First-principles data

When W2InRbO8 in P-3m1 is calculated with evGW0@r2SCAN, the theoretical smallest direct gap is 7.114 eV.
When tetragonal PtO is calculated with vdW-DF3-opt1, the volume is 12.8 Å³ per atom. As measured, it has a volume of 12.34 Å³/atom (diffraction).
When AlIn2 in I4/mcm is calculated with rMS-RPBEl (remark: doubtful: it includes the strain energy of another functional's geometry), the formation energy is 0.07 eV per atom.
When In3RuIr2Mg3 in P-62m is calculated with SevenNet-l3i5 (machine-learned potential), the lowest optical phonon at the zone centre (negative if imaginary) is 55.20 cm⁻¹.
When isoferroplatinum (Pt3Fe) is calculated with MEAM (force field) (remark: not the ground state; without LO-TO splitting), the highest zone-center phonon is 214 cm⁻¹.
We ran MS-B86bl on KRbO in P42/mmc and found that its hole mass (harmonic mean over directions) is 3.666 m_e.
When VMg2O4 in C2/m is calculated with MACE-MPA-0 (machine-learned potential), the bulk modulus is 122 GPa.
When Sr4SbTe2Cl in I4/mmm (+2.4% (100) biaxial strain, out-of-plane dimension fixed) is calculated with r2SCAN, the lowest optical phonon at the zone centre (negative if imaginary) is -31.33 cm⁻¹, the mean electronic relative permittivity is 5.318 and the long-wavelength refractive index (mean over directions) is 2.306.
We ran PBEsol on LaRhP in I41md and found that its resistivity from phonons at 300 K (in the basal plane) is 75.48 μΩ cm, its resistivity from phonons at 300 K (along c) is 100.8 μΩ cm, its electron-phonon coupling constant λ is 0.644 and its electrons' mean free path at 300 K is 2.616 nm. When LaRhP (I41md) is measured, the electron–phonon coupling constant is 0.52.
When NaCl-type CrC (biaxially strained by +0.8% in the (110) plane) is calculated with revTPSS, the magnetic moment is 0.84 μB per atom.
When tetradymite-type Sb2SeTe2 in R-3m (at 1 GPa) is calculated with HSE06+D3(BJ), the volume is 28.0 Å³ per atom. Experiment gives Sb2SeTe2 (R-3m) at ambient pressure a volume of 30.32 Å³/atom (302 K, diffraction).
We ran PET-OMAD-S (machine-learned potential) on InZr3 in P63/mmc (remark: without LO-TO splitting) and found that its highest zone-center phonon is 193 cm⁻¹.
We ran r2SCAN on ZnCdO2 in P-4m2 and found that its lowest optical phonon at the zone centre (negative if imaginary) is 96.94 cm⁻¹, its mean lattice thermal conductivity at 300 K is 17.29 W/(m K), its lattice thermal conductivity across the c axis at 300 K is 19.73 W/(m K) and its mean lattice thermal conductivity at 300 K with a single isotope of each element is 18.27 W/(m K).
When MgRh2B2 in I4/mmm (on the lattice of MgCo2B2) is calculated with r2SCAN (remark: doubtful: two programs disagree under PBEsol), the resistivity times mean free path, ρλ (mean over directions) is 15.73 10⁻¹⁶ Ω m² and the resistivity times mean free path, ρλ (in the basal plane) is 12.97 10⁻¹⁶ Ω m².
We ran HSE06 on zinc-blende BP in F-43m (+4.5% shear strain between [001] and [110]) and found that its theoretical band gap is 1.71 eV. Experimentally, unstrained BP (F-43m) has a band gap of 2.1 eV.
We ran optB88-vdW on MoVAs2 in P-3m1 (lattice parameters set to VMoP2 values) and found that its theoretical band gap is 0.00 eV.